r2SCAN+D3(BJ) run on UN2O4Br4 [P-1, no. 2] finished: volume = 22.7 Å³ per atom
MS-B86bl run on Cd3PtGa3Ge2 [P-62m, no. 189] finished: volume = 19.1 Å³ per atom
r²SCAN run on niobium(IV) oxide (NbO2) [I4_1/amd, no. 141], +3% (001) biaxial strain finished: volume = 12.4 Å³ per atom [measured: unstrained NbO2 (I41/a): volume 11.59 Å³/atom (diffraction)]
GGA-PBEsol run on cubic perovskite TlNiF3 [Pm-3m, no. 221], +2% (110) biaxial strain finished: volume = 13.6 Å³ per atom